{"formula": "calcite-type AlBO3", "sg": "R-3c", "xc": "r2SCAN", "static dielectric constant": 8.2}
{"formula": "corundum-type Mg₄Nb₂O₉", "xc": "HSE06", "static dielectric constant": 13.4, "experimental value": "static permittivity = 12.4 (powder, microwave dielectric measurement)"}
{"formula": "Ba2HfZrO6", "sg": "Fm-3m", "xc": "r2SCAN", "static dielectric constant": 44.6}
{"formula": "tetragonal Cl₄PdTl₂", "sg": "No. 123", "xc": "r2SCAN+rVV10", "static dielectric constant": 10.1}
{"formula": "monoclinic BrHg₂Sb₃", "sg": "No. 15", "xc": "r2SCAN+rVV10", "static dielectric constant": 21.3}
{"formula": "tetragonal BaO₇Rb₂Ta₂", "sg": "No. 139", "xc": "r2SCAN", "static dielectric constant": 49.2}
{"formula": "tetragonal ClCsF₄Pb₂", "sg": "No. 99", "xc": "r2SCAN+rVV10", "static dielectric constant": 17.8}
{"formula": "double perovskite La₂MgO₆Zr", "xc": "r2SCAN", "static dielectric constant": 27.7}
{"formula": "orthorhombic AuNaSe", "sg": "No. 51", "xc": "r2SCAN", "static dielectric constant": 9.5}
{"formula": "orthorhombic Ca₃O₇Ti₂", "sg": "No. 36", "xc": "r2SCAN", "static dielectric constant": 72.2, "experimental value": "static permittivity = 46 (ceramic, at 2.69 GHz)"}
{"formula": "SrZrN2", "sg": "P63/mmc", "xc": "r2SCAN", "static dielectric constant": 90.0}
{"formula": "NbBO4", "sg": "I41/amd", "xc": "r2SCAN+D4", "static dielectric constant": 16.6}
{"formula": "Ba2(IO3)(OH)3", "sg": "P31m", "xc": "r2SCAN+rVV10", "static dielectric constant": 13.3}
{"formula": "rhombohedral F₆Li₃Tl", "sg": "No. 146", "xc": "r2SCAN", "static dielectric constant": 8.9}
{"formula": "monoclinic O₄SSr", "sg": "No. 14", "xc": "r2SCAN+rVV10", "static dielectric constant": 7.3, "experimental value": "O4SSr (Pnma): static permittivity = 11.5"}
{"formula": "monoclinic LiO₂Tm", "sg": "No. 14", "xc": "r2SCAN", "static dielectric constant": 14.7}
{"formula": "cubic perovskite CaF₃Rb", "xc": "r2SCAN", "static dielectric constant": 13.2}
{"formula": "cubic Mo₃O₁₂Sc₂", "sg": "No. 230", "xc": "r2SCAN", "static dielectric constant": 10.2}
{"formula": "Bi4O7", "sg": "P21", "xc": "r2SCAN+rVV10", "static dielectric constant": 42.4}
{"formula": "orthorhombic B₂O₄Sr", "sg": "No. 60", "xc": "r2SCAN+rVV10", "static dielectric constant": 6.2}
{"formula": "Na2Be3Al2F14", "sg": "P21", "xc": "r2SCAN+rVV10", "static dielectric constant": 3.8}
{"formula": "ZnS", "sg": "P3m1", "xc": "r2SCAN", "static dielectric constant": 8.5, "experimental value": "ZnS (phase not stated): static permittivity = 8.7 (polycrystal, static (0 Hz))"}
{"formula": "trigonal Ge₂Li₂Mg₅Te₈", "sg": "No. 164", "xc": "r2SCAN+rVV10", "static dielectric constant": 42.4}
{"formula": "trigonal K₂Mg₂O₇Si₂", "sg": "No. 162", "xc": "r2SCAN+rVV10", "static dielectric constant": 7.5}
{"formula": "baddeleyite-type FOSc", "xc": "HSE06", "static dielectric constant": 12.2}
{"formula": "YBi2O4Cl", "sg": "P4/mmm", "xc": "r2SCAN+rVV10", "static dielectric constant": 22.2}
{"formula": "rhombohedral I₂Pb₃S₂", "sg": "No. 166", "xc": "r2SCAN+rVV10", "static dielectric constant": 62.6}
{"formula": "trigonal Ba₂CaCl₃I₃", "sg": "No. 157", "xc": "r2SCAN+rVV10", "static dielectric constant": 8.4}
{"formula": "orthorhombic PdSSn", "sg": "No. 29", "xc": "r2SCAN+rVV10", "static dielectric constant": 31.5}
{"formula": "rhombohedral InLiS₂Zn", "sg": "No. 160", "xc": "r2SCAN", "static dielectric constant": 18.9}
{"formula": "alpha-cristobalite GeO2", "sg": "P41212", "xc": "r2SCAN", "static dielectric constant": 5.3, "experimental value": "GeO2 (P42/mnm): static permittivity = 14.5 (single crystal, in the basal plane, infrared reflectance)"}
{"formula": "rhombohedral Cl₃NaSn", "sg": "No. 161", "xc": "r2SCAN+rVV10", "static dielectric constant": 9.8}